Simulation summary

| Compound | Symmetry | System | Method | Remark | V/N [Å3/atom] | experiment |
|---|---|---|---|---|---|---|
| orthorhombic Ge2Si | Imm2 | [001] axis strained uniaxially by -4.5% | PET-OMat-S (machine-learned potential) | - | 22.1 | - |
| tetragonal ScZnGa5 | P4/mmm | - | SevenNet-0 (machine-learned potential) | - | 18.2 | - |
| monoclinic Cs2K3NaH4F2 | C2 | - | r2SCAN | - | 23.4 | - |
| tetragonal Hf2RhAu3 | P4mm | [110] axis strained uniaxially by -0.5% | LDA | - | 17.0 | - |
| rhombohedral GaBiTe2 | R-3m | - | MS0 | - | 29.9 | - |
| cubic Li12BiSb3 | Pm-3m | - | r2SCAN | - | 17.8 | - |
| monoclinic Y2Se3 | C2/c | - | PET-MAD-S 1.6 (machine-learned potential) | - | 28.8 | - |
| rhombohedral Ga2Sc2AlN5 | R3m | 12 GPa | PET-OMat-S (machine-learned potential) | - | 9.7 | - |
| MnCo4Tl2In | Pmmm | - | r2SCAN | doubtful | 15.3 | - |
| Lu2CrO6 | I-42m | - | r2SCAN+rVV10 | - | 12.7 | - |
| trigonal In6N3PAs2 | P31m | - | r2SCAN+D3(BJ)-ATM | - | 20.9 | - |
| monoclinic BaTiP2 | C2/m | - | r2SCAN+D3(BJ)+SOC | - | 22.4 | - |
| tetragonal B5N2P2As | I-4m2 | - | HSE06 | - | 9.5 | - |
| rhombohedral KRb2Cu3AsP | R3m | - | PBEsol | - | 25.0 | - |
| orthorhombic SrMgPdGe2 | F222 | - | PET-OMat-S (machine-learned potential) | - | 21.3 | - |
| BaRh2GaAs | I4mm | - | HISS+SOC | - | 21.0 | - |
| hexagonal Ti6GeSi2 | P-62m | - | PBEsol | - | 15.5 | - |
| orthorhombic VAl | Cmmm | - | PET-OMAD-S (machine-learned potential) | doubtful: it relaxed to a cell whose proportions differ from the given one's by over 8% | 13.8 | - |
| trigonal HfMoTiN3 | P-3m1 | - | PBEsol | - | 10.2 | - |
| Ba2Mg3In | R-3m | - | PBEsol | - | 31.2 | - |
| AgGaSe2 | P42/m | - | r2SCAN | - | 31.2 | AgGaSe2 (I-42d): volume = 24.26 Å³/atom (diffraction) |
| scheelite SrWO4 | I41/a | [110] axis strained uniaxially by -0.75% | r2SCAN | - | 14.6 | - |
| tetragonal CoNi4Al5 | P4/mmm | - | rSCAN | - | 11.6 | - |
| monoclinic LuAlCl6 | C2 | - | PET-OMat-S+D3(BJ) (machine-learned potential) | - | 25.2 | - |